Calculated properties

When monoclinic Al9Co2 (P21/c) is calculated with r²SCAN, from the Fermi surface, the mean plasma frequency is 3.14 eV.
When tetragonal Sc2N (I4/m) is calculated with DFT (r2SCAN), the modulus of elasticity in shear is 53 GPa and the tensile modulus is 132 GPa.
We ran hybrid DFT (HSE06) on MgZrO3 (R-3) and found that its computed E_gap is 6.23 eV.
When triclinic LaSr12Ba4AsS16 (P-1) is calculated with r²SCAN+rVV10, the compression modulus is 53 GPa.
We ran hybrid DFT (HSE06) on Pb2Ho2O7 (Fd-3m) (remark: 4f levels left out) and found that its computed minimum direct band gap is 2.27 eV and its computed SOC-corrected band gap is 2.24 eV.
When rhombohedral VAl3O6 (R-3) is calculated with DFT (r2SCAN) (remark: the magnetic order is undecided), the largest atomic magnetic moment is 1.45 μB and the saturation magnetisation μ_0M_s is 0.00 T.
When Cr2Ge3O12 (C2/c) (element: O) is calculated with r²SCAN+rVV10, the main component V_zz of the oxygen EFG tensor is -12.69 10²¹ V/m², the field-gradient asymmetry (V_xx − V_yy)/V_zz at the O nucleus is 0.39, the ¹⁷O quadrupolar coupling constant is 7.85 MHz and the ¹⁷O NQR frequency of the ±3/2 ↔ ±5/2 transition is 2.29 MHz.
When triclinic In6Mg6Li6Te17Se (P1) is calculated with hybrid DFT (HSE06), the computed E_gap is 2.25 eV.
When monoclinic W2ScAgO8 (C2/c) is calculated with DFT (r2SCAN), the ρ_calc is 7.29 g cm⁻³ and the cohesive energy E_c is 6.21 eV atom⁻¹.
We ran DFT (r2SCAN) on ScFe2Si2 (I4/mmm) and found that its volume per atom is 14.4 A^3/atom. Measurements on ScFe2Si2 (Pbcm) find a volume of 13.44 Å³/atom (diffraction).
When a Ga dopant on a Ge site (Ga_{Ge}) in triclinic Sc6Ge7Br14Cl18 (P1) is calculated with the study of a defect (r²SCAN+rVV10, against HSE06's band edges), the formation energy of the dopant with the Fermi level at midgap is 0.78 eV.
When orthorhombic HfTlNa2CsO4 (Ima2) is calculated with r²SCAN+rVV10, the ρ_calc is 5.90 g cm⁻³, the E_hull (compound itself excluded from the hull) is 195 meV atom⁻¹ and the cohesive energy E_c is 4.72 eV atom⁻¹.
When ZrMnGe (P-62m) is calculated with DFT (r2SCAN), the compression modulus is 120 GPa.
When trigonal TiHf3RbN5 (P3m1) is calculated with DFT (r2SCAN), the E_f is -1.61 eV atom⁻¹.
We ran RPBE on hexagonal Mo3N2 (0001) (P63/mmc) (slab: large) and found that its E_ad of H using RPBE is -0.70 eV, its E_ad of N using RPBE is -1.13 eV and its RPBE adsorption energy of H relative to that of N is 0.43 eV.
We ran hybrid DFT (HSE06) on monoclinic Ga3NdCaO7 (P21) and found that its E_f is -2.51 eV atom⁻¹.
When Cu2Al2TeS3 (C2) is calculated with DFT (r2SCAN), the electronic dielectric permittivity ε_el (r2SCAN meta-GGA) is 6.75.
When cubic SnGa3Ag4Sc8 (111) (Pm-3m) is calculated with DFT (r2SCAN), the surface energy γ is 1.33 J/m².
When Na2PdSe2 (Cmc21) is calculated with DD-RSH-CAM with spin-orbit coupling, the computed E_gap is 2.01 eV.
We ran r²SCAN+rVV10 on hexagonal Zn15Be (P-6m2) and found that its magnetic moment per atom is 0.00 Bohr magnetons per atom.
When LiMgCuAl (I-4m2) is calculated with DFT (r2SCAN), the ρ_calc is 3.46 g cm⁻³, the E_hull (compound itself excluded from the hull) is 25 meV atom⁻¹, the cohesive energy E_c is 2.88 eV atom⁻¹ and the DOS at the Fermi level is 0.20 per eV per atom.
We ran DFT (r2SCAN) on HfCo2Si2 (P4/nmm) and found that its ρ_calc is 8.95 g cm⁻³, its E_hull (compound itself excluded from the hull) is 46 meV atom⁻¹, its cohesive energy E_c is 5.67 eV atom⁻¹ and its DOS at the Fermi level is 0.44 per eV per atom.
We ran DFT (r2SCAN) on trigonal AuMoB2 (P3m1) and found that its magnetic moment per atom is 0.00 Bohr magnetons per atom.
When orthorhombic HgLaSb (Cmcm) is calculated with r²SCAN+D4, the ρ_calc is 8.20 g cm⁻³ and the DOS at the Fermi level is 0.22 per eV per atom.